Simulation summary

Formula & Space group & Case & Functional & Remark & Result & measured \\
\hline
Ba$_{2}$Sr$_{3}$O(O$_{2}$)$_{4}$ & P1 & - & r2SCAN & - & volume per atom 15.8 Å³ per atom & - \\
Cs$_{2}$NaRhCl$_{4}$ & P4/mmm & - & HSEsol & - & calculated bandgap energy 1.98 eV & - \\
BaCuScSe$_{3}$ & Cmcm & - & the study of doping limits (r2SCAN, against HSE06's band edges) & - & VBM-referenced Fermi energy at the hole-doping limit -0.63 eV; n-type dopability limit below the conduction-band minimum (CBM) 0.40 eV & - \\
KBa7Bi2SbTe3 & P1 & - & HSE06 & - & calculated bandgap energy 1.63 eV & - \\
B2O3 & R-3 & - & HSE06 & - & calculated E$_{g}$ (direct) 6.67 eV & - \\
Cs$_{2}$Rb$_{2}$PdTe$_{2}$Cl$_{2}$ & Cmmm & wavelength: 450, thickness: 1000, diameter: 30, bias: 2, gap: HSE06, bands: semilocal & a photodiode's simulation (drift-diffusion, with HSE06's gap and AMSET on r2SCAN's bands) & - & bandwidth (BW) as a photodiode 1.13 GHz; quantum efficiency under 450 nm illumination 100 %; bandwidth-efficiency product 1.13 GHz; saturation photocurrent density 60.4 A/cm² & - \\
CaZn$_{2}$Ge$_{2}$ & I4/mmm & - & PBEsol & - & E$_{f}$ -0.35 eV/atom & - \\
CuNiAsO4 & Cmcm & - & r2SCAN+U & - & net magnetization 0.00 Bohr magnetons per atom & - \\
Sc8RhTi31N40 & P4/m & no spin & r2SCAN & - & calculated density 5.30 g/cc; crystal binding energy relative to isolated atoms 6.59 eV/atom; DOS(E$_{F}$) 0.365 per eV per atom & - \\
KTaO$_{3}$ (potassium tantalate) & Pm-3m & - & PBEsol & - & volume per atom 12.7 Å³ per atom & volume 12.69 Å³/atom (298 K, diffraction) \\
Ni$_4$ErP$_2$ & #136 & - & r2SCAN & - & E$_{f}$ -0.88 eV/atom & - \\
(110) BaAu$_{4}$In$_{4}$ surface & P4$_{2}$/nmc & - & r2SCAN & - & work function Φ 4.34 eV & - \\
TlMo(PO$_{4}$)$_{3}$ & R-3 & silver interstitial (Ag$_\text{i}$) & r2SCAN & - & excess volume of the cell with one added Ag atom over the pristine cell 8.5 Å3; change in the cell's net magnetic moment due to a single silver interstitial 1 μB & - \\
(113) HfZrFe$_{2}$Ru$_{2}$Si$_{2}$ surface & P-4m2 & without spin polarization & r2SCAN & - & surface energy 2.54 J/m^2 & - \\
Be$_{3}$Hf$_{2}$O$_{7}$ & P-42$_{1}$m & - & r2SCAN & - & bulk modulus B 207 GPa & - \\
FeSi & Pnma & (010) surface & r2SCAN & - & work function Φ 4.50 eV & - \\
Sr$_{2}$TiGeO$_{6}$ & Fm-3m & - & HSE06 & - & calculated bandgap energy 4.40 eV & - \\
Pb3BiTe4 & Pm-3m & interstitial H & r2SCAN+rVV10 & in a cell of 8 atoms & E$_{b}$ of one added H atom -1.04 eV; excess volume of the cell with one added H atom over the pristine cell 15.1 Å3 & - \\
MgBe2(PO4)2 & P-3 & - & PBE0 & - & calculated E$_{g}$ (direct) 8.97 eV; calculated density 2.99 g/cc & - \\
SrCo$_{2}$O$_{4}$ & Pmmn & ion: O, by: vacancy, directions: 1 & a learned potential (on structures that it relaxed and DFT didn't) & - & MLIP migration energy for vacancy-mediated O diffusion along the most favorable pathway 1.76 eV & - \\
ZrVCu$_{4}$ & F-43m & - & r2SCAN & - & max. atomic moment 2.65 μB; volume magnetization μ$_{0M}$ 0.61 T; magnitude of the spin polarization at the Fermi level 11 %; energy of the lowest non-ferromagnetic order relative to the ferromagnetic state 89 meV per magnetic atom & - \\
ScIr$_{3}$Sn$_{2}$ & P6/mmm & - & r2SCAN & - & net magnetization 0.00 Bohr magnetons per atom & - \\
(001) TlHf$_{2}$S$_{4}$ surface & Pnma & - & r2SCAN & - & work function Φ 3.76 eV & - \\
(201) ZrRuTe surface & Pnma & - & r2SCAN & - & work function Φ 3.76 eV & - \\